First-principles data

GdRh [Pm-3m] / LAK / longitudinal speed of sound 3.86 km/s / transverse speed of sound 2.12 km/s / Debye temperature 250 K [experiment: Debye temperature = 198 K (CsCl type, polycrystal, calorimetric, heat pulse calorimetry)]
ThCr2Si2-type LaPd2As2 / optB88-vdW / longitudinal speed of sound 3.45 km/s / transverse speed of sound 1.59 km/s / Debye temperature 206 K [experiment: Debye temperature = 261 K (ThCr2Si2 type, collapsed tetragonal, calorimetric)]
full-Heusler Ni2ZrSn / BEEF-vdW / longitudinal speed of sound 4.92 km/s / transverse speed of sound 2.36 km/s / Debye temperature 309 K [experiment: Debye temperature = 318 K (Heusler)]
ZnTe [F-43m] / r2SCAN+D3 / longitudinal speed of sound 3.88 km/s / transverse speed of sound 2.12 km/s / Debye temperature 229 K [experiment: longitudinal speed of sound = 3.8 km/s (298 K), Debye temperature = 223 K (zincblende, from elastic constants, low-temperature limit)]
CaMn2O4 [Pbcm] / DFT (LDA) / longitudinal speed of sound 6.87 km/s / transverse speed of sound 3.90 km/s / Debye temperature 593 K
B6P [R-3m] / vdW-DF2 / longitudinal speed of sound 13.2 km/s / transverse speed of sound 8.70 km/s / Debye temperature 1366 K [experiment: Debye temperature = 1160 K (boron carbide type, from elastic constants, sound velocities)]
hcp Ru [P6_3/mmc] / revTPSS / longitudinal speed of sound 7.16 km/s / transverse speed of sound 4.18 km/s / Debye temperature 582 K [experiment: longitudinal speed of sound = 6530 m/s (hcp, 293 K), transverse speed of sound = 3740 m/s, or 3.74 km/s (hcp), Debye temperature = 580 K (A3)]
γ-CuI / DFT-PBEsol / longitudinal speed of sound 3.44 km/s / transverse speed of sound 1.67 km/s / Debye temperature 185 K [experiment: longitudinal speed of sound = 2.797 km/s (zincblende, single crystal, 300 K, Hill average of single-crystal constants, ultrasonic pulse), Debye temperature = 165 K (from elastic constants, from the elastic constants measured by Hanson et al.)]
CeNi2Al3 [P6/mmm] / optB88-vdW / longitudinal speed of sound 5.98 km/s / transverse speed of sound 3.42 km/s / Debye temperature 446 K
C15 HfZn2 [Fd-3m] / DFT-r2SCAN / longitudinal speed of sound 4.62 km/s
BaMn2P2 [I4/mmm] / PBE+U / longitudinal speed of sound 4.32 km/s / transverse speed of sound 2.43 km/s / Debye temperature 277 K [experiment: Debye temperature = 348 K (ThCr2Si2-type tetragonal, single crystal, calorimetric, low-temperature heat capacity)]
CsCl-type TlBr [Pm-3m] / RPBE / longitudinal speed of sound 1.68 km/s / transverse speed of sound 0.764 km/s / Debye temperature 66.6 K [experiment: longitudinal speed of sound = 2.133 km/s (CsCl type, single crystal, 293 K, Hill average of single-crystal constants, ultrasonic pulse), transverse speed of sound = 1.096 km/s (CsCl type, single crystal, 298 K, Hill average of single-crystal constants, ultrasonic pulse), Debye temperature = 114.5 K (CsCl type, single crystal, 300 K, from elastic constants, Hill average of single-crystal constants, ultrasonic pulse)]
rock-salt TiN / RPBE / longitudinal speed of sound 9.75 km/s / transverse speed of sound 5.82 km/s / Debye temperature 896 K [experiment: longitudinal speed of sound = 9.4 km/s (Brillouin scattering), transverse speed of sound = 5.72 km/s (Brillouin scattering), Debye temperature = 636 K (rock-salt (B1))]
rock-salt AgBr [Fm-3m] / SCAN / longitudinal speed of sound 3.07 km/s / transverse speed of sound 1.29 km/s / Debye temperature 149 K [experiment: longitudinal speed of sound = 3.06 km/s (low temperature, LA phonon velocity near zone centre), Debye temperature = 140 K (calorimetric, fit at T near theta/2)]
V2C [Pbcn] / DFT-r2SCAN / longitudinal speed of sound 8.54 km/s / transverse speed of sound 4.62 km/s / Debye temperature 694 K [experiment: VC0.5 (alloy, orthorhombic, Pbcn): Debye temperature = 490 K (calorimetric)]
zinc-blende ZnS [F-43m] / vdW-DF-cx / longitudinal speed of sound 5.40 km/s / transverse speed of sound 2.82 km/s / Debye temperature 346 K [experiment: longitudinal speed of sound = 5.36 km/s (sphalerite), transverse speed of sound = 2.78 km/s (from the shear modulus and density), Debye temperature = 330 K (cubic)]